compound  symmetry  case  functional  remark  result  lab value
β-silicon nitride(0001) slab  -  slab thickness = 5.8 Å  DFT-PBEsol  -  E_vac − E_CBM 3.90 eV  Si3N4 (amorphous): electron affinity 2.1 eV
LiBeIrCu  #216  neutral antisite Be on the Ir sublattice (Be_Ir), 32-site supercell  DFT-r2SCAN  -  mean radial displacement of the defect's first coordination shell (positive outward) 0.020 Å; displacement d_max of the most displaced host atom 0.095 Å  -
pseudobrookite-type trititanium pentoxide(001) slab  -  slab thickness = 14.9 Å  DFT-r2SCAN  doubtful: it includes the strain energy of another functional's geometry  surface energy per unit area 1.40 J m-2  -
ferroelectric lithium niobate  #161  Cl-on-O substitution (Cl_O), 1 in every 24 substituted  DFT-r2SCAN  -  unit-cell edge length a 5.188 Å; unit-cell parameter c 14.07 Å; average of the 4 shortest interatomic distances from the doping site 2.412 Å; lattice volume change on a per-atom basis 3.973 %  -
rock-salt lutetium bismuthide(001) slab  -  slab thickness = 15.6 Å  MACE-MPA-0 (machine-learned potential)  -  surface energy per unit area 0.44 J m-2  -
pyrite palladium diselenide(110) slab  -  slab thickness = 9.0 Å  DFT-PBEsol  -  WF 4.92 eV  PdSe2 (puckered pentagonal layered, Pbca): work function 4.88 eV (film, 20 layers, Kelvin probe force microscopy)
Mo  Im-3m  -  optB88-vdW  -  average DOS within approximately ±0.2 eV of the Fermi level 0.655 states/eV per atom; average Fermi velocity 7.957 10⁵ m/s  -
ScAl3N4  #221  neutral vacancy on the N sublattice (V_N) (next to 4 Al and 2 Sc), 32-site supercell  DFT-PBE  -  calculated largest energy gap near the Fermi level 1.526 eV; calculated HOMO-LUMO energy gap ΔEHL 0.000 eV  -
BaCP2(10-10) slab  #166  slab thickness = 4.5 Å  DFT-PBEsol  -  ionisation energy 4.34 eV  -
LiInF4(010) slab  #60  slab thickness = 11.7 Å  SevenNet-0+D3(BJ) (machine-learned potential)  -  surface energy per unit area 0.65 J m-2  -
YSc4N5(100) slab  #12  slab thickness = 14.1 Å  DFT-HSE06  -  calculated minimum direct band gap 1.206 eV  -
TiSiC2(10-10) slab  #186  slab thickness = 14.0 Å  DFT-PBE  -  E_vac − E_CBM 4.37 eV  -